gadolinium aluminum garnet (Gd<sub>3</sub>Al<sub>5</sub>O<sub>12</sub>) by PBEsol, at the ground state's structure → estimated energy separation from the Ce³⁺ 5d state to the conduction band minimum 0.57 eV
NiPd2Al2Si (space group P212121) by r2SCAN → K<sub>0</sub> 175 GPa
Ba3PbSn4O12 (space group P4mm) by LDA → shear elastic modulus 96 GPa, elastic modulus 239 GPa
Mg<sub>2</sub>HfZrO<sub>6</sub> (space group R3), substitutional F on the O site by the study of a defect in HSE06 (with r2SCAN's lattice and size correction) → dopant donor level below the CBM (HSE06) 0.76 eV, defect acceptor charge transition level (CTL) relative to E<sub>V</sub> from the HSE06 hybrid functional 6.39 eV, ionisation energy of the defect's deepest level with respect to the nearer band edge (HSE06) 0.76 eV
In<sub>7</sub>Ga<sub>24</sub>SbO<sub>48</sub>(11-1) surface (space group P1) by r2SCAN → specific surface energy 0.55 J m-2
SrHgTe<sub>2</sub> (space group I4/mcm) by r2SCAN+rVV10 → formation energy per atom -1.03 eV per atom
KCuO<sub>2</sub> (space group Pnma) by r2SCAN+U → volume 17.5 Å³ per atom [measured: KCuO2 (Cmcm): volume 17.39 Å³/atom (diffraction)]
inverse spinel Mg<sub>2</sub>TiO<sub>4</sub> (space group Imma) by PBEsol → volume 10.7 Å³ per atom